DFT results

## HfCoNiGa (space group F-43m), (110) surface, 6.3 Å film
r2SCAN+rVV10 results
vacuum work function: 4.3 eV

## CuCl4 (space group C2/m)
r2SCAN+D3(BJ) results
strong-absorption onset (α = 10 μm⁻¹): 2.669 eV
reflectance at 589 nm: 13.50 %
refractive index n (λ = 589 nm): 2.091
k (589 nm): 0.339
refractive index n (λ = 193 nm): 2.016
k (193 nm): 0.098

## Al₅Mo (space group R32)
HISS results
atomic volume: 15 Å³/atom
measured: Al5Mo (R-3c): volume = 15.47 Å³/atom (diffraction)

## Zn₂AgBa (space group R-3m)
r2SCAN+SOC results
atomic volume: 26 Å³/atom

## (1 1 0) AgMg₃Sr₄ surface (space group P4/mmm), 14.3 Å thick
DFT (LDA) results
remark: doubtful: it includes the strain energy of another functional's geometry
γ_surf: 0.7 J/m²

## SrCa11 (space group P4/mmm), Ba substituting for Ca (site 3 of 5), 1 in 22
optB86b-vdW results
density of states within about 0.4 eV of the Fermi energy: 1.248 states/eV per atom

## PdIrTi₆ (space group Pm-3)
DFT-HSE06 results
density of states within about 0.4 eV of the Fermi energy: 0.956 states/eV per atom

## CoMn₅ (space group P-62m)
DFT-PBEsol results
heat of formation: -0.1 eV atom⁻¹

## Mg₆STe₄Se (space group C2)
DFT-PBEsol results
highest zone-center phonon frequency of the computed cell: 304.5 cm-1

## Tl2PtCl4Br2 (space group I4/mmm), (101) surface, 22.8 Å film
DFT-HSE06 results
calculated lowest direct band-gap energy E_dir: 2.720 eV

## Sr₂SeBr₂, tellurium at the bromine position (Te(Br)) in a sheet, 1 of 14 replaced
DFT (LDA) results
total spin moment per cell: 1 Bohr magnetons

## ordered Zr₀.₇₅Ti₀.₂₅S₂, neutral sulfur vacancy (V(S)) (next to 1 Ti and 2 Zr) in a sheet, 36-site supercell
r2SCAN+D3(BJ)-ATM results
remark: doubtful: the run may have ended in a false, metastable or unconverged electronic or spin state
total spin moment per cell: 2 Bohr magnetons
largest single-site spin moment (m_max): 0.575 Bohr magnetons